DFT results

HSE06 run on TiSnS4 (Imma), (110) surface, 5.1 Å film finished: computed minimum vertical band gap = 1.778 eV
LDA run on orthorhombic Cs2F3H3Pt (Fmm2), (1 1 0) slab, slab thickness = 12.4 Å finished: computed minimum vertical band gap = 2.258 eV
r2SCAN+rVV10 run on hexagonal S2Zr (P63mc), freestanding sheet, 3-layer slab finished: computed minimum vertical band gap = 1.922 eV
PBEsol run on cubic Mg2Pb (Fm-3m), (1 1 1) slab, slab thickness = 8.0 Å finished: computed minimum vertical band gap = 0.224 eV
HSE06@PBE run on monoclinic ordered Hf0.5Zr0.5S2 (P2/m), freestanding sheet, 2-layer slab finished: computed minimum vertical band gap = 2.008 eV
PBE0@PBE run on hexagonal SZn, (10-10) slab, slab thickness = 6.7 Å finished: computed minimum vertical band gap = 4.217 eV; vs measured: bulk SZn (2H, P63mc): band gap = 3.91 eV (2 K, gap at Gamma)
LDA run on monoclinic Bi3SbTe6 (Cm) finished: computed minimum vertical band gap = 0.271 eV
PBE0@PBE run on orthorhombic Cs2Pt3S2Se2 (Fmm2) finished: computed minimum vertical band gap = 3.235 eV
PBEsol run on ZnTe (F-43m) finished: computed minimum vertical band gap = 0.994 eV; vs measured: band gap = 2.39 eV (2 K)
PBEsol+D3 run on CdZn2SSe2 (P3m1), (11-20) surface, 8.1 Å film finished: computed minimum vertical band gap = 2.079 eV
WC run on rock-salt PbSe (Fm-3m) finished: computed minimum vertical band gap = 0.287 eV; vs measured: smallest direct gap = 0.29 eV (rocksalt, 300 K)
HSE03 run on NaAs (P212121) finished: computed minimum vertical band gap = 1.085 eV